First-principles data

TiCo in Pm-3m was studied in PBEsol+DMFT, where its largest lasting magnetic moment of any d shell in the paramagnetic regime equals 0.415 Bohr magnetons, its maximum instantaneous local moment of a d shell equals 1.624 Bohr magnetons and its ratio of the quasiparticle effective mass to the band mass equals 1.575. Within SevenNet-0 (machine-learned potential), Ru6AgCu in C2/m (remark: doubtful: it relaxed to a cell whose proportions differ from the given one's by over 8%) is found to have a V/N of 14.6 Å^3/atom. Within DFT-PBEsol, YSc3In2N6 in Amm2 ((001)-plane biaxial strain: -3.6%) is found to have a strain energy per atom of 37.19 meV per atom and a mean in-plane stress σ∥ (positive = tensile) of -13.44 GPa. ZrTa3C4 in C2/m (-1.6% [100] uniaxial strain) was studied in DFT (r2SCAN), where its mean density of states in a window of roughly ±0.2 eV centred on EF equals 0.284 states/eV per atom, its strain energy per atom equals 4.406 meV per atom and its tension-positive uniaxial stress equals -7.566 GPa. CsScMnBr6 in P312 was studied in PET-OMat-S (machine-learned potential), where its V/N equals 38.8 Å^3/atom. Within rev-vdW-DF2, HfTiBr6 in P-31m ((11-20)-plane biaxial strain: +1.5%) is found to have a mean density of states in a window of roughly ±0.2 eV centred on EF of 0.738 states/eV per atom, a spin polarization near the Fermi level of 83.36 % and a mean in-plane stress σ∥ (positive = tensile) of 0.714 GPa. Within PET-OMat-S+D3(BJ) (machine-learned potential), SiCl3 in R-3 (under 1 GPa) is found to have a V/N of 26.5 Å^3/atom. Hf3TiP4 in P3m1 was studied in MACE-MPA-0 (machine-learned potential), where its formation energy from the elements equals -1.25 eV/atom. cubic hafnium oxide in Fm-3m was studied in DFT (r2SCAN), where its V/N equals 10.6 Å^3/atom. When it is measured, the volume is 11.15 Å³/atom (diffraction). Ba2WAuO6 in C2/m was studied in DFT (LDA) (remark: doubtful: it includes the strain energy of another functional's geometry), where its formation energy from the elements equals -2.57 eV/atom. Within PET-OMat-S (machine-learned potential), Pd3Au2In2 in C2/m is found to have a compression modulus of 123 GPa. Within PET-OMat-S (machine-learned potential), InAl2GaP3Sb in Ima2 is found to have a formation energy from the elements of -0.32 eV/atom. CdHgSe2 in Imma was studied in r2SCAN+SOC, where its theoretical bandgap equals 0.00 eV. C26H18Se2 in P-1 (under 2 GPa) was studied in TASK (remark: doubtful), where its hole effective mass mh* harmonically averaged over directions equals 3.186 m_e. ZrMnPd6 in P4/mmm was studied in PBEsol+SOC, where its theoretical bandgap equals 0.00 eV. Within r2SCAN+SOC, UPb2 in Cmmm is found to have a theoretical bandgap of 0.00 eV. Co2PdNi6 in C2/m was studied in EAM (force field) (remark: without LO-TO splitting), where its top zone-centre optical mode equals 291 cm-1. Within optPBE-vdW, FeNiAu2 in P4mm is found to have a total magnetic moment per atom of 0.88 μB per atom. Within hybrid DFT (HSE06), PtZr3S6Se2 in R-3m is found to have a V/N of 23.3 Å^3/atom. Within hybrid DFT (HSE06), SiC in P3m1 (+1% uniaxial strain along [1-100]) is found to have an onset of the high-absorption region (α ≥ 10/μm) of 5.712 eV, a reflectivity at 589 nm of 18.46 %, a real refractive index (589 nm) of 2.507, an absorption index k at 589 nm of 0.000, a real refractive index (193 nm) of 3.633 and an absorption index k at 193 nm of 0.537. As measured, unstrained SiC (P63mc) has a refractive index of 2.68 (single crystal, single value for birefringent crystal). C7H4Cl2O in P2_1 (+3% biaxial strain in (001), no Poisson relaxation) was studied in HSE06+D3, where its theoretical minimum direct band gap equals 3.929 eV, its strain energy per atom equals 0.712 meV per atom and its mean in-plane stress σ∥ (positive = tensile) equals 0.570 GPa. AgCu2GaTe4 in I-42m was studied in N12, where its mean density of states in a window of roughly ±0.2 eV centred on EF equals 0.626 states/eV per atom. Within HLE16, Li2PbSnS2Se2 in P-42m (ordering with P2 symmetry, 67% of pairs unlike) (remark: doubtful) is found to have a hole effective mass mh* harmonically averaged over directions of 0.841 m_e. Within PET-OMat-S (machine-learned potential), MgTi2TaO6 in R3 ((0001)-plane biaxial strain: -1.6%) is found to have a V/N of 10.8 Å^3/atom. RbKCu4Cl4I2 in Pm ((100)-plane biaxial strain: +3%) was studied in optB88-vdW, where its electron band mass equals 0.37 m_e. MnPtAu2 in P4/mmm was studied in DFT-PBEsol (remark: not the ground state; without LO-TO splitting), where its top zone-centre optical mode equals 191 cm-1. Ca3Bi2 in R-3c (on the lattice of Sr3Bi2) was studied in DFT (r2SCAN), where its hole effective mass mh* harmonically averaged over directions equals 0.314 m_e. Fe5Pb in P4/mmm (AFM, alternating (110) planes) was studied in hybrid DFT (HSE06) (remark: doubtful: it includes the strain energy of another functional's geometry), where its energy relative to the ferromagnetically initialized state equals 437.4 meV per Fe atom. Within HISS, Pd6SbTe2 in I4mm (under 10 GPa) is found to have a V/N of 17.5 Å^3/atom. Within SCAN, Nb3WFe2 in P4/mmm (spins ferromagnetic) (remark: doubtful: it includes the strain energy of another functional's geometry) is found to have a formation energy from the elements of -0.03 eV/atom. SiO2 in I4/m was studied in hybrid DFT (HSE06), where its theoretical bandgap equals 8.49 eV. In the lab, SiO2 (phase not stated) shows a band gap of 9.0 eV (indirect). Within optB88-vdW, Cs2K2ZrSe4 in C222 is found to have a formation energy from the elements of -1.42 eV/atom.